Simulation summary

NaCl by PET-MAD-S 1.6 (machine-learned potential) => volume 22.0 Å³ per atom [observed: volume = 22.43 Å³/atom (diffraction)]
Al2PAs in P-4m2, No. 115 by r2SCAN+D3(BJ) => volume 21.5 Å³ per atom
SrHfO3 in R3m, No. 160 by HSE06 => calculated smallest direct gap 5.866 eV [observed: SrHfO3 (Pnma): band gap = 6.1 eV (film, spectroscopic ellipsometry)]
HfZr3Se8 in C2/m, +1.2% uniaxial strain along [100] by PBEsol => volume 25.0 Å³ per atom
Sn5Si7 in P3m1 by SevenNet-l3i5 (machine-learned potential) => volume 26.4 Å³ per atom
CaTiO3 in P4mm, No. 99 by HSE06 => calculated band gap 3.87 eV [observed: CaTiO3 (Pnma): band gap = 3.6 eV (approximate)]
Hf2CO in R-3m, No. 166 by PBE => energy of formation -1.76 eV per atom
YErCoGe2 in C2/m, No. 12 by PBE => volume 19.6 Å³ per atom
CsCl-type AgLa by PBE => volume 28.1 Å³ per atom [observed: volume = 26.58 Å³/atom (diffraction)]
fluorite-type PtAl2, +2% biaxial strain in the (001) plane by MACE-MPA-0 (machine-learned potential) => energy relative to the unstrained cell 5.471 meV/atom, mean in-plane stress, positive in tension 2.592 GPa
Mg3PAs in Cmme, -1% biaxial strain in the (100) plane by PBEsol => energy relative to the unstrained cell 1.729 meV/atom, mean in-plane stress, positive in tension -1.232 GPa
Ag2Ga2SeS3 in P1, P1 order with 58% unlike pairs by PBEsol => energy of formation -0.42 eV per atom
NbW2Ge3Si3 in I4mm by r2SCAN => lattice constant a 3.285 Å, lattice constant c 24.35 Å, density 9.640 g/cm³, mean distance to the nearest neighbour 2.652 Å, shortest distance from W to its first shell of neighbours 2.646 Å, longest distance from W to its first shell of neighbours 2.757 Å
TiTaWMo in Cmm2, No. 35, +1.6% biaxial strain in the (010) plane, other dimensions held by PW91 => density of states within about 0.2 eV of the Fermi level 1.084 states/eV per atom
WV2O6 in P42/mnm by r2SCAN => net moment 0.44 μB per atom
CdSnI4 in C2/m, No. 12 by LDA => calculated smallest direct gap 2.031 eV